Task: estimate the r2SCAN+D3(BJ) result for CuAu-ordered GaP0.5As0.5.
Answer: bulk modulus B0 80 GPa

Q: What does PBEsol give for chalcopyrite AISe (at 3 GPa)?
A: The cell volume per atom is 26.0 Å³ per atom.
Measurements on AgInSe2 (I-42d) at ambient pressure find a volume of 27.00 Å³/atom (diffraction).

Q: What does PBEsol give for MnCoSn2 (Fm-3m, no. 225) (-0.8% biaxial strain in the (111) plane) (remark: not the ground state)?
A: The electronic DOS in a window of about ±0.2 eV centered on the Fermi energy is 1.266 states/eV per atom, the mean carrier speed at the Fermi energy is 2.315 10⁵ m/s, the electron spin polarization in an energy window around EF is -59.59 %, the maximum site-projected spin moment is 2.723 Bohr magnetons and the direction-averaged in-plane stress σip (positive for tension) is 2.131 GPa.

Q: What does GW (G₀W₀@PBE) give for ordered Hf0.5Zr0.5O2 (Pmmn, no. 59) (+1% uniaxial strain along [010])?
A: The computed lowest direct bandgap is 5.735 eV.